First-principles data

DFT-PBEsol run on zincblende Si0.5Ge0.5, [001], [110] shear strain component = +3% finished: calculated smallest direct gap = 1.405 eV
PBE0 run on InGaAlN3 (Cmc2_1) finished: calculated smallest direct gap = 3.303 eV
DFT-HSE06 run on Cs3FCl2 (P-3m1) finished: calculated smallest direct gap = 6.296 eV
B3LYP run on ScInAl2N4 (R-3m), -2.4% biaxial strain in the (0001) plane finished: calculated smallest direct gap = 3.835 eV
TASK run on Mg5S3SeTe (Imm2) finished: calculated smallest direct gap = 3.915 eV
HSEsol run on Ti3Pt3Ge2Sn (I-4m2) finished: calculated smallest direct gap = 1.631 eV
DFT-HSE06 run on Rb2PtBr6 (Fm-3m), on the lattice of Rb2PtCl6 finished: calculated smallest direct gap = 2.049 eV
r2SCAN0 run on BiPTe2I2 (Pm) finished: calculated smallest direct gap = 1.824 eV
DD-r2SCANH run on Ba2InO3Br (P4/nmm) finished: calculated smallest direct gap = 4.954 eV
r2SCAN+D4 run on Na2LaTlI6 (R3), at a pressure of 3 GPa finished: calculated smallest direct gap = 3.072 eV
B3LYP run on Cs2Al2As2S (C2/m), at a pressure of 8 GPa finished: calculated smallest direct gap = 3.017 eV
sX-LDA run on Ge2SeTe (R3m) finished: calculated smallest direct gap = 1.336 eV
HISS run on MgAl2O4 (Cmcm), +2.25% uniaxial strain along [100], other dimensions held finished: calculated smallest direct gap = 8.264 eV
revPBE0 run on LiLa2AuO2Se2 (P-4m2), (001) in-plane biaxial strain of +2.4%, no out-of-plane cell relaxation finished: calculated smallest direct gap = 2.749 eV
DFT-HSE06 run on CuBS2 (I-42d), -0.5% uniaxial deformation along [110] finished: calculated smallest direct gap = 2.808 eV; vs measured: CuBS2 (I-42d): optical gap 3.61 eV (at an unstated temperature, by diffuse reflectance, on a powder)
DD-RSH-CAM run on RbSbO2 (C2/c) finished: calculated smallest direct gap = 4.465 eV
SCAN+rVV10 run on β-NaN3 finished: calculated smallest direct gap = 4.812 eV
DFT (LDA) run on Be2Zn3SSe4 (R3m), at a pressure of 6 GPa finished: calculated smallest direct gap = 2.140 eV
TM run on SrIn2I4 (C2/m) finished: calculated smallest direct gap = 2.455 eV
TASK run on HgInGaTe4 (I-4) finished: calculated smallest direct gap = 1.500 eV
HSE06+D3 run on CaMgPCl (R-3m) finished: calculated smallest direct gap = 3.535 eV
vdW-DF3-opt2 run on Ag2ScBO4 (I-4) finished: calculated smallest direct gap = 1.357 eV
optB88-vdW run on orthorhombic LaGaO3, (001) in-plane biaxial strain of +1.5%, no out-of-plane cell relaxation finished: calculated smallest direct gap = 3.449 eV; vs measured: unstrained LaGaO3 (orthorhombic perovskite, Pnma): band gap 4.4 eV
LDA (VWN) run on CaYPS (R3m) finished: calculated smallest direct gap = 1.105 eV